First-principles data

gallium(II) sulfide (No. 225) was studied in LDA, where its atomic volume equals 16.9 A^3/atom. Experiment gives GaS (P63/mmc) a volume of 21.57 Å³/atom (diffraction).
Ta3Mn8Mg (P3m1) was studied in MACE-MPA-0 (machine-learned potential), where its atomic volume equals 13.1 A^3/atom.
Sr4CuAuAs2 (No. 107) was studied in SevenNet-l3i5 (machine-learned potential), where its vt (polycrystal) equals 1.567 km/s and its Debye temperature from elastic constants equals 171.6 K.
Ba2MnTeO6 (No. 123) was studied in GGA-PBEsol, where its lowest Γ-point phonon frequency excluding acoustic modes (imaginary reported as negative) equals 92.31 cm^-1.